Computed values

TaNbP2 (Pmm2), -1.5% biaxial strain in the (010) plane
functional: PBEsol+DMFT
maximum PM-phase persistent d-shell moment: 0.024 Bohr magnetons
largest instantaneous d-shell moment m_inst: 1.714 Bohr magnetons
m*/m_band: 1.036

calcium aluminum oxide (Ca3AlO) (#221)
functional: AM05
remark: without LO-TO splitting
highest Γ-point phonon frequency: 276 1/cm

CaIn2Se4 (I422)
functional: HSE06
theoretical band gap: 2.38 eV

B1 NaBr
functional: PBEsol
remark: without LO-TO splitting
highest Γ-point phonon frequency: 136 1/cm
experimental value: NaBr (Fm-3m): highest zone-centre phonon 135 cm⁻¹ (film, far-infrared transmission)

cadmium scandium indium oxide (Cd2ScIn3O8) (#166)
functional: r2SCAN
formation energy per atom: -2.04 eV/atom

ZrNiCuSi2 (I-4m2)
functional: PBEsol
DOS within ~0.2 eV of EF: 0.276 states/eV per atom
isotropic shear modulus μ (Hill approximation): 92.03 GPa
Young's modulus (Voigt–Reuss–Hill average): 234.8 GPa
second-order elastic constant C11: 267.0 GPa
second-order elastic constant C12: 112.0 GPa
second-order elastic constant C13: 131.1 GPa

yttrium aluminum silicide (Y2AlSi2) (#71)
functional: PET-OMat-S (machine-learned potential)
remark: without LO-TO splitting
highest Γ-point phonon frequency: 362 1/cm

zirconium platinum aluminum antimonide (Zr2Pt2AlSb) (#122)
functional: DSH
theoretical lowest direct bandgap: 1.277 eV